Computed values

Crystal & Space group & Case & Functional & Result & measured \\
\hline
Cu3Ag & P-6m2 & - & HSE06 & formation energy per atom 0.10 eV atom⁻¹ & - \\
Cl$_{5}$F$_{3}$Pd$_{2}$ & #8 & -1.2% biaxial strain in the (001) plane & WC & atomic volume 18.4 Å³/atom & - \\
As$_{2}$Ba$_{3}$Cd$_{3}$H$_{3}$Sb & #146 & - & PET-OMAD-S (machine-learned potential) & arithmetic mean of the Voigt and Reuss shear moduli 23.98 GPa; E$_{VRH}$ 59.95 GPa; elastic stiffness constant C$_{11}$ 93.55 GPa; elastic stiffness constant C$_{12}$ 33.56 GPa; elastic stiffness constant C$_{13}$ 23.96 GPa; elastic stiffness constant C$_{33}$ 42.08 GPa & - \\
indium(III) antimonide & - & +3% biaxial strain in the (001) plane & r²SCAN & lowest ω$_{opt}$(Γ) (< 0 if imaginary) 166.4 1/cm; mean phonon thermal conductivity κ$_{ph}$ at a temperature of 300 K 14.15 W/m·K; lattice thermal conductivity κ$_{⊥}$ (normal to c) at 300 K 14.52 W/m·K; lattice thermal conductivity in the c direction at 300 K 13.41 W/m·K; isotopically pure lattice thermal conductivity κ$_{pure}$ at 300 K, averaged over x, y and z 14.22 W/m·K & unstrained InSb (F-43m): thermal conductivity 16 W/(m K) (300 K, lattice part), thermal conductivity 17.5 W/(m K) (polycrystal, 300 K, less the electrons' part); unstrained InSb (sphalerite, F-43m): thermal conductivity 16 W/(m K) (300 K) \\
AuLiPd$_{6}$Pt$_{4}$ & #139 & - & GGA-PBEsol & atomic volume 14.7 Å³/atom & - \\
Se$_{4}$SnSr$_{3}$ & #221 & - & r²SCAN & electron effective mass 0.13 mₑ & - \\
In$_{2}$K & #74 & - & r²SCAN & lowest ω$_{opt}$(Γ) (< 0 if imaginary) 57.11 1/cm & - \\
Mo4InC2As & P-6m2 & - & GGA-PBEsol & lowest ω$_{opt}$(Γ) (< 0 if imaginary) 63.10 1/cm; phonon-limited in-plane resistivity ρ$_{ab}$ at 300 K 35.91 μΩ·cm; c-axis resistivity due to electron-phonon scattering at 300 K 158.6 μΩ·cm; EPC constant λ 0.891; 300 K electron mean free path 2.298 nm & - \\